Calculated properties

| compound | space group | case | theory | cell volume per atom [Å^3/atom] | experiment |
|---|---|---|---|---|---|
| LiLuS2 | R-3m | - | PET-OMat-S (machine-learned potential) | 19 | - |
| Zr$_4$RuRh | #123 | - | PET-OMAD-S (machine-learned potential) | 18 | - |
| TiAl$_2$ | #191 | - | DFT-r2SCAN | 16 | TiAl2 (Cmmm): volume = 16.09 Å³/atom (diffraction) |
| In$_2$Al$_2$P$_3$As | #160 | uniaxially strained by +1% along [0001] | GFN1-xTB (tight binding) | 24 | - |
| PtAu | #129 | - | SG4 | 16 | - |
| BaMgAg$_2$In$_2$ | #164 | - | HISS | 27 | - |
| Ta$_3$AlC$_2$ | #194 | uniaxially strained by +0.5% along [1$\bar{1}$00] | DFT-HSE06 | 13 | unstrained Ta3AlC2 (P63/mmc): volume = 13.32 Å³/atom (293 K, diffraction) |
| CaP | P-6m2 | - | PET-OMat-S (machine-learned potential) | 24 | - |
| Cs$_3$AgO$_2$ | #72 | - | DFT-PBEsol | 28 | - |
| BaLa3Pd | I4mm | - | DFT-PBEsol | 37 | - |
| ZrNbSe$_4$ | #119 | uniaxially strained by -1% along [001] | DFT (LDA) | 22 | - |
| C$_5$As$_4$ | #161 | - | r²SCAN+D3(BJ) | 23 | - |